rev-vdW-DF2 run on trigonal ordered Ga0.5Al0.5Te0.125Se0.875 (P3m1), +1.5% biaxial strain in the (0001) plane finished: electron effective mass = 0.12 m₀
TASK run on trigonal Fr2SnH6 (P-3m1) finished: electron effective mass = 0.37 m₀
vdW-DF2 run on tetragonal PdNiInSn (P4mm), -2.4% uniaxial strain along [001] finished: density of states within about 0.2 eV of the Fermi energy = 0.463 states/eV per atom, mean Fermi velocity ⟨vF⟩ = 6.230 10⁵ m/s
r2SCAN run on A15 Zr3Au (Pm-3n), +1.5% biaxial strain in the (111) plane finished: a-axis lattice constant = 5.535 Å, density ρ = 9.223 g/cm³, average nearest-neighbour interatomic distance = 2.840 Å, d_min(Au–first shell) = 3.057 Å, longest center-to-vertex distance in the Au coordination polyhedron = 3.131 Å, perpendicular strain ε⊥ along the (111) normal = -1.677 % [experiment: unstrained Zr3Au (A15, Pm-3n): a = 5.482 Å]
PBEsol run on trigonal CrVZrN3 (P3m1), +1.5% biaxial strain in the (0001) plane, other dimensions held finished: density of states within about 0.2 eV of the Fermi energy = 0.474 states/eV per atom, degree of spin polarisation around EF = -5.58 %, largest atomic spin magnetic moment = 2.327 μB, magnetocrystalline anisotropy K per atom (K > 0 for an easy axis) = 0.004 meV atom⁻¹, MAE density (easy axis if positive) = 0.062 MJ/m³, orbital magnetic moment of the most magnetic element = -0.025 μB
r2SCAN+D3(BJ) run on monoclinic LuSbO4 (P2_1/c) finished: atomic volume = 12.0 Å³ per atom
GFN1-xTB (tight binding) run on monoclinic Sn7Si5 (Pm) finished: atomic volume = 27.8 Å³ per atom
GFN1-xTB (tight binding) run on orthorhombic B6NP5 (Pmm2), -1.5% biaxial strain in the (001) plane finished: hole effective mass (harmonic mean over directions) = 0.276 m₀, strain energy = 5.917 meV atom⁻¹, mean in-plane normal stress in the tension-positive convention = -5.931 GPa
MACE-MPA-0 (machine-learned potential) run on tetragonal MnCo2Pt9 (P4/mmm) finished: elastic tensor component C44 = 112.4 GPa, Poisson's ratio (Voigt–Reuss–Hill average) = 0.334, vL (polycrystal) = 4.497 km/s, speed of sound (shear waves, polycrystal) = 2.246 km/s, θD from the mean sound velocity = 305.0 K
r2SCAN run on tetragonal ordered InSb0.2As0.8 (I4/mmm) finished: a-axis lattice constant = 4.083 Å, c-axis length = 28.89 Å, density ρ = 6.865 g/cm³, average nearest-neighbour interatomic distance = 2.826 Å, d_min(Sb–first shell) = 2.887 Å, longest center-to-vertex distance in the Sb coordination polyhedron = 3.037 Å
PBEsol+SOC run on rhombohedral NiAu (R-3m) finished: density of states within about 0.2 eV of the Fermi energy = 1.297 states/eV per atom, largest atomic spin magnetic moment = 0.412 μB, highest atom-resolved orbital moment mL in absolute value = 0.051 μB
PBEsol run on Nb2AlC MAX phase finished: density of states within about 0.2 eV of the Fermi energy = 0.396 states/eV per atom, arithmetic mean of the Voigt and Reuss shear moduli = 121.6 GPa, Hill Young's modulus EH = 298.6 GPa, elastic tensor component C11 = 328.1 GPa, elastic tensor component C12 = 98.04 GPa, elastic tensor component C13 = 121.8 GPa [experiment: shear modulus = 117 GPa (polycrystal, ultrasonic speeds of sound), Young's modulus = 286 GPa (polycrystal, ultrasonic speeds of sound)]
HSE06 run on orthorhombic ordered Hf1.5Ti0.5Cu (Amm2) finished: density of states within about 0.2 eV of the Fermi energy = 0.384 states/eV per atom
PBEsol run on chalcopyrite cadmium tin arsenide finished: a-axis lattice constant = 6.109 Å, c-axis length = 12.01 Å, density ρ = 5.644 g/cm³, average nearest-neighbour interatomic distance = 2.628 Å, d_min(Cd–first shell) = 2.636 Å, longest center-to-vertex distance in the Cd coordination polyhedron = 2.636 Å [experiment: a = 6.092 Å (chalcopyrite, X-ray diffraction), density = 5.72 g/cm³ (chalcopyrite)]
PBEsol run on tetragonal Mn4FePtNi4 (P4mm), -0.8% biaxial strain in the (001) plane finished: atomic volume = 12.0 Å³ per atom
PBEsol run on TlSe-type thallium indium ditelluride, -3% biaxial strain in the (100) plane finished: atomic volume = 30.4 Å³ per atom [experiment: unstrained TlInTe2 (I4/mcm): volume = 32.38 Å³/atom (diffraction)]
PET-MAD-S 1.6 (machine-learned potential) run on CaB6 (Pm-3m), on the lattice of BaB6 finished: incompressibility = 118 GPa [experiment: unstrained CaB6 (Pm-3m): bulk modulus = 170 GPa (powder, synchrotron XRD in a diamond anvil cell at room temperature)]
PBEsol run on tetragonal ordered Al2Sn0.5Si0.5Te (I-4), -1% biaxial strain in the (001) plane finished: strain energy = 1.415 meV atom⁻¹, mean in-plane normal stress in the tension-positive convention = -0.784 GPa
r2SCAN run on hexagonal MoGa2 (P6_222), -0.75% biaxial strain in the (0001) plane finished: a-axis lattice constant = 5.264 Å, c-axis length = 13.24 Å, density ρ = 7.381 g/cm³, average nearest-neighbour interatomic distance = 2.644 Å, d_min(Ga–first shell) = 2.644 Å, longest center-to-vertex distance in the Ga coordination polyhedron = 3.104 Å
HSE06 run on cubic VCu3 (Pm-3m) (remark: without LO-TO splitting) finished: top zone-centre optical mode = 245 1/cm
MACE-MPA-0 (machine-learned potential) run on rhombohedral Bi2RuAlO6 (R-3m) finished: minimum optical phonon frequency ω_min at the Γ point (imaginary modes negative) = -173.9 1/cm
r2SCAN run on cubic PuAl2 (Fd-3m) (remark: not the ground state; doubtful) finished: minimum optical phonon frequency ω_min at the Γ point (imaginary modes negative) = 79.88 1/cm
CAM-B3LYP run on Cs2TlI3 (Immm) finished: theoretical energy band gap = 6.91 eV
GLLB-SC run on orthorhombic Hf2TiSiO8 (Cmm2), -2% biaxial strain in the (001) plane (remark: doubtful) finished: electron effective mass = 2.40 m₀
SevenNet-0 (machine-learned potential) run on GaAl4B3P8 (Cm) finished: atomic volume = 17.2 Å³ per atom
PBEsol run on tetragonal U2Rh2Sn (P4/mbm), +1.5% biaxial strain in the (001) plane finished: degree of spin polarisation around EF = 61.41 %, largest atomic spin magnetic moment = 1.082 μB, strain energy = 3.899 meV atom⁻¹, mean in-plane normal stress in the tension-positive convention = 2.113 GPa [experiment: unstrained U2Rh2Sn (P4/mbm): ordered moment = 0.5 μB (single crystal, for U, single-crystal neutron diffraction)]
optB88-vdW run on Sr2Pd4As3Pb (P-4m2) finished: density of states within about 0.2 eV of the Fermi energy = 0.558 states/eV per atom
PBEsol run on PuS (Pm-3m) finished: density ρ = 11.94 g/cm³, average nearest-neighbour interatomic distance = 2.922 Å, a-axis lattice constant = 3.374 Å, avg. NN distance at the S site (8 neighbors) = 2.922 Å [experiment: PuS (Fm-3m): density = 10.6 g/cm³ (100% theoretical density)]
HSE12 run on rhombohedral LaBr3 (lanthanum bromide) (R-3), on the lattice of YBr3 finished: electron effective mass = 1.22 m₀
HSE06 run on triclinic AgCdInSe3 (P1), Cm order with 71% unlike pairs finished: theoretical energy band gap = 0.78 eV
GFN1-xTB (tight binding) run on WMoS2Se2 (P-6m2) (remark: doubtful: it relaxed to a cell whose proportions differ from the given one's by over 8%; without LO-TO splitting) finished: top zone-centre optical mode = 398 1/cm
HSE06 run on trigonal Fe2Al3 (P-3m1) (remark: not the ground state; doubtful: it includes the strain energy of another functional's geometry) finished: E_form = -0.07 eV atom⁻¹